Computed values

MACE-MPA-0 (machine-learned potential) gives ordered Sc₀.₄In₀.₂Al₀.₄N (space group R3̄m, #166) (uniaxially strained by +2% along [0001]) a lowest optical phonon at the zone centre (negative if imaginary) of 90.13 cm⁻¹.
LDA gives HgPbTe₂ (space group P4̄m2, #115) a formation energy of -0.05 eV per atom.
HSE06@PBE gives MgZn2O3 (space group Cm) (+2% biaxial strain in the (010) plane) a calculated band gap of 2.99 eV. In experiments on MgZn2O3 (alloy, P63mc), the band gap is 3.99 eV (film, optical transmission).
PBE predicts that BiSbO₄ (space group P4̄m2, #115) (at p = 12 GPa) has a lattice constant a of 3.607 Å, a lattice constant c of 5.615 Å, a density of 8.971 g/cm³, a mean distance to the nearest neighbour of 2.170 Å, a shortest distance from Sb to its first shell of neighbours of 2.067 Å and a longest distance from Sb to its first shell of neighbours of 2.067 Å.
PBE+U gives Cr₂SO₆ (space group P4₂/mnm, #136) a volume of 9.3 Å³ per atom.
PBE predicts that Sr₂SnTiO₆ (space group Amm2, #38) (remark: doubtful) has a lattice constant c of 5.754 Å and a mean distance from the Sn site to its 6 nearest neighbours of 2.042 Å.
LAK predicts that BiCu₂InO₄ (space group P2/m, #10) has a hole mass (harmonic mean over directions) of 1.232 m_e.
LDA gives MnP-type CrP (space group Pnma) (-4.5% biaxial strain in the (100) plane) a calculated band gap of 0.00 eV.
LDA predicts that AlCu (space group P6̄m2, #187) has a density of states within about 0.2 eV of the Fermi level of 0.220 states/eV per atom and a mean Fermi velocity of 8.575 10⁵ m/s.
r2SCAN predicts that a free-standing 2D crystal of CuCl₂ (remark: doubtful) has a work function of 6.72 eV.
r2SCAN+rVV10 gives Nb2O5 (space group C2/m) a calculated smallest direct gap of 3.106 eV. In the lab, Nb2O5 (orthorhombic, Pbam) shows a band gap of 3.5 eV.
rev-vdW-DF2 gives HfSnNbSe₆ (space group P3m1, #156) a density of states within about 0.2 eV of the Fermi level of 0.306 states/eV per atom.